Calculated properties

1. ZrNi4Ag intermetallic (No. 216), biaxial ε_∥ = -1.2%, (001) plane: r2SCAN ab-plane electron-phonon resistivity at 300 K 11.88 μΩ·cm, c-axis resistivity due to electron-phonon scattering at 300 K 12.48 μΩ·cm, λ 0.138, electronic MFP λ_e (T = 300 K) 10.54 nm
2. rocksalt ZrN (No. 225), biaxial ε_∥ = -1.5%, (111) plane: PBEsol ab-plane electron-phonon resistivity at 300 K 10.66 μΩ·cm, c-axis resistivity due to electron-phonon scattering at 300 K 10.97 μΩ·cm, λ 0.662, electronic MFP λ_e (T = 300 K) 6.504 nm [measured: unstrained ZrN (Fm-3m): electron–phonon coupling constant = 0.6266 (by McMillan's formula); unstrained ZrN (fcc, Fm-3m): resistivity = 21 μΩ cm; unstrained ZrN (rock-salt, Fm-3m): resistivity = 13.6 μΩ cm (bulk, approximate)]
3. HfMoP (hafnium molybdenum phosphide) (No. 189), same cell size and shape as HfTiP: r2SCAN ab-plane electron-phonon resistivity at 300 K 66.82 μΩ·cm, c-axis resistivity due to electron-phonon scattering at 300 K 54.67 μΩ·cm, λ 0.281, electronic MFP λ_e (T = 300 K) 5.433 nm
4. Ag3Te2 (silver telluride) (No. 99): r2SCAN ab-plane electron-phonon resistivity at 300 K 35.48 μΩ·cm, c-axis resistivity due to electron-phonon scattering at 300 K 53.26 μΩ·cm, λ 0.308, electronic MFP λ_e (T = 300 K) 6.297 nm
5. CuZnAl4 intermetallic (No. 141): r2SCAN ab-plane electron-phonon resistivity at 300 K 7.213 μΩ·cm, c-axis resistivity due to electron-phonon scattering at 300 K 6.776 μΩ·cm, λ 0.301, electronic MFP λ_e (T = 300 K) 20.15 nm
6. Nb2AlMo intermetallic (No. 123): r2SCAN ab-plane electron-phonon resistivity at 300 K 31.42 μΩ·cm, c-axis resistivity due to electron-phonon scattering at 300 K 58.80 μΩ·cm, λ 0.550, electronic MFP λ_e (T = 300 K) 3.666 nm
7. Y2PtAl3 intermetallic (No. 166): r2SCAN ab-plane electron-phonon resistivity at 300 K 26.57 μΩ·cm, c-axis resistivity due to electron-phonon scattering at 300 K 19.10 μΩ·cm, λ 0.327, electronic MFP λ_e (T = 300 K) 7.058 nm
8. Pt2PdSn intermetallic (No. 123): r2SCAN ab-plane electron-phonon resistivity at 300 K 31.66 μΩ·cm, c-axis resistivity due to electron-phonon scattering at 300 K 41.37 μΩ·cm, λ 0.177, electronic MFP λ_e (T = 300 K) 13.77 nm
9. RuNi2AgAl4 intermetallic (No. 123): r2SCAN ab-plane electron-phonon resistivity at 300 K 14.79 μΩ·cm, c-axis resistivity due to electron-phonon scattering at 300 K 17.19 μΩ·cm, λ 0.401, electronic MFP λ_e (T = 300 K) 9.777 nm
10. Ti3VC2 (titanium vanadium carbide) (No. 166), same cell size and shape as Ti3TaC2: r2SCAN ab-plane electron-phonon resistivity at 300 K 53.94 μΩ·cm, c-axis resistivity due to electron-phonon scattering at 300 K 64.33 μΩ·cm, λ 0.454, electronic MFP λ_e (T = 300 K) 2.936 nm
11. LaCuNiGe2 (lanthanum copper nickel germanide) (No. 119), same cell size and shape as LaCuAuGe2: PBEsol ab-plane electron-phonon resistivity at 300 K 31.09 μΩ·cm, c-axis resistivity due to electron-phonon scattering at 300 K 17.80 μΩ·cm, λ 0.440, electronic MFP λ_e (T = 300 K) 5.966 nm
12. YLiAu4 (R3m), on the lattice of YPdAu4: PBEsol ab-plane electron-phonon resistivity at 300 K 55.62 μΩ·cm, c-axis resistivity due to electron-phonon scattering at 300 K 99.62 μΩ·cm, λ 0.470, electronic MFP λ_e (T = 300 K) 4.598 nm